DFT results

| compound | space group | method | result | measured |
|---|---|---|---|---|
| TiMoN2 | Pmmn, orthorhombic | r2SCAN meta-GGA | C44 195 GPa; C55 199 GPa; C66 208 GPa | - |
| Li2HgSnSe4 | I-42m, tetragonal | r²SCAN+rVV10 | ΔE_hull 0.0 meV atom⁻¹; cohesive energy 3.07 eV per atom; theoretical density 5.24 g/cm³; formation energy with SOC -0.788 eV per atom | Li2HgSnSe4 (Pmn21): density = 5.219 g/cm³ (single crystal, calculated from X-ray cell) |
| YZnAl | P63/mmc, hexagonal | r2SCAN meta-GGA | ΔE_f -0.51 eV per atom | - |
| C26H24N6O8 | P-1, triclinic | r²SCAN+rVV10 | C 2p electron count per atom (filled states) 2.7; C 2p-band center vs. VBM (occupied states) -4.88 eV; H 1s electron count per atom (filled states) 0.7; H 1s-band center vs. VBM (occupied states) -5.91 eV; O 2p electron count per atom (filled states) 4.5; O 2p-band center vs. VBM (occupied states) -2.83 eV | - |
| ZnSnSbP | Cc | r²SCAN+rVV10 | calculated derivative of the smallest direct gap with respect to ln V -5.12 eV; bulk modulus under hydrostatic loading 61.4 GPa | - |
| YZrSi2 | Amm2, orthorhombic | r2SCAN meta-GGA | absorption cross section per unit volume of a small sphere in water from 400 to 700 nm 13 μm²/μm³; absorption cross section per unit volume of a small sphere in water from 700 to 1350 nm 6.2 μm²/μm³ | - |
| rubidium iron molybdate | P-3, trigonal | r²SCAN+U | slope of E_g versus pressure 72.1 meV/GPa; calculated bandgap volume deformation potential α_V -1.05 eV; calculated derivative of the smallest direct gap with respect to ln V -1.01 eV; logarithmic volume derivative of the magnetic moment 0.01; bulk modulus under hydrostatic loading 14.6 GPa | - |
| Rb2ScInBr6 | R-3 | r²SCAN+rVV10 | effective mass of electrons in the (001) plane 1.7 m_0; electron effective mass along c 2.7 m_0 | - |
| gallium(III) antimonide | R-3m, rhombohedral | r²SCAN+rVV10 | Pugh ratio (K/G) 1.64; speed of sound (longitudinal) 4.19 km s⁻¹; S-wave velocity V_S 2.43 km s⁻¹; mean sound velocity v_m 2.69 km s⁻¹; Debye temperature 262 K; minimum phonon thermal conductivity 0.54 W/(m K) | GaSb (F-43m): longitudinal speed of sound = 4.3 km/s, transverse speed of sound = 2.52 km/s, Debye temperature = 265 K |
| LaRuIr2Al4 | R-3m, rhombohedral | r2SCAN meta-GGA | absorptive part of the interband relative permittivity at 0.5 eV 30; absorptive part of the interband relative permittivity at 0.75 eV 32; absorptive part of the interband relative permittivity at 1 eV 29; absorptive part of the interband relative permittivity at 1.25 eV 29; absorptive part of the interband relative permittivity at 1.5 eV 21; absorptive part of the interband relative permittivity at 2 eV 12 | - |
| SrCePd2Sb2 | P-3m1, trigonal | r²SCAN+rVV10 | magnitude of the Ce spin magnetic moment with spin-orbit coupling 0.89 μB; total spin moment (SOC included) 0.81 μB per formula unit | - |
| Rb2TcF6 | P-3m1 | r2SCAN meta-GGA | volume 16.4 A^3/atom | volume = 16.21 Å³/atom (200 K, diffraction) |
| PuNbO4 | C2/c, monoclinic | r²SCAN+U | maximum spin moment within an atomic sphere 4.45 μB | - |
| La4AgN | Pmmn, orthorhombic | r2SCAN meta-GGA | average Bader volume per La atom 33.2 Å³; average Bader volume per Ag atom 39.0 Å³; average Bader volume per N atom 15.8 Å³ | - |
| GaSbO3 | Pcca, orthorhombic | r2SCAN meta-GGA | avg. Bader charge (Ga) 1.97 e; avg. Bader charge (Sb) 2.00 e; avg. Bader charge (O) -1.32 e | - |
| C12H12N2S2 | P21, monoclinic | r²SCAN+rVV10 | volume 10.2 A^3/atom | - |
| Ca2NiCu3Sn4 | P-4m2, tetragonal | r2SCAN meta-GGA | ρλ figure of merit along the worst transport axis 26.6 ×10⁻¹⁶ Ω m² | - |
| BaGdO3 | Imma, orthorhombic | r2SCAN meta-GGA | logarithmic volume derivative of the magnetic moment 0.24; bulk modulus under hydrostatic loading 103 GPa | - |
| Y3PdAl3Ge2 | P-62m, hexagonal | r2SCAN meta-GGA | 450 nm reflectance 53 %; 550 nm reflectance 48 %; 633 nm reflectance 51 %; 650 nm reflectance 51 % | - |
| Ag5Se | P-62m, hexagonal | r2SCAN meta-GGA | Ag 4d electron count per atom (filled states) 9.9; centroid of the occupied Ag 4d PDOS (E_F = 0) -4.71 eV; Se 4p electron count per atom (filled states) 4.8; centroid of the occupied Se 4p PDOS (E_F = 0) -3.94 eV | - |
| TaMoSe2S2 | P-6m2, hexagonal | r²SCAN+rVV10 | position of the reflectivity dip 430 nm; reflectivity at the dip 36 % | - |
| scheelite-type ScVO4 | I41/a | r2SCAN meta-GGA | incompressibility 174 GPa | ScVO4 (zircon, I41/amd): bulk modulus = 178 GPa (300 K, high-pressure powder XRD) |
| Sr2AuGe | P21/m, monoclinic | r2SCAN meta-GGA | hyperbolic bandwidth 0.10 eV; mean ε2 over 800–2500 nm (interband only, no Drude term) 13 | - |
| TlLaTeS | R-3m, rhombohedral | r²SCAN+rVV10 | electron DOS effective mass 4.5 m_0; electron effective density of states (Nc) at 300 K 2.4e+20 cm⁻³; ΔE to next CB 0.38 eV; m_h* 0.56 m_0; m*_DOS,h 0.51 m_0; valence band effective density of states N_v at 300 K 9.2e+18 cm⁻³ | - |